Computed values

BaO₆PbZr₂ (Pmm2), -1.6% axial strain in the [001] direction; GGA-PBE; average volume per atom: 15.1 A^3/atom
Zn6S2Se3Te (P3m1); MACE-MPA-0 (machine-learned potential); elastic stiffness constant C44: 19.90 GPa
α-quartz silica, -1.5% biaxial strain parallel to (0001); GGA-PBE (remark: without LO-TO splitting); highest Γ-point phonon frequency: 1133 cm⁻¹; vs measured: unstrained SiO2 (P3221): highest zone-centre phonon 1157 cm⁻¹ (1.5 K, infrared reflectivity fit)
NiO₃V (Cmcm); vdW-DF (remark: doubtful: it includes the strain energy of another functional's geometry); formation energy: -1.94 eV/atom
ordered NiGe₀.₅Si₀.₅ (Pmn2₁), +3% biaxial strain parallel to (001); GGA-PBE; density of states within about 0.2 eV of the Fermi energy: 0.282 states/eV per atom; half-trace of the in-plane stress tensor (compression negative): 5.830 GPa
ClCu₃S₃Te (R3m), applied [1-100]–[11-20] shear of +4.5%; WC; me*: 0.54 m₀
BaO₂Sn, ultrathin sheet; r²SCAN+rVV10 (remark: doubtful); E_vac − E_CBM: 3.16 eV
indium nitride; GGA-PBE; bulk modulus K: 112 GPa; vs measured: bulk modulus 139 GPa (wurtzite, X-ray)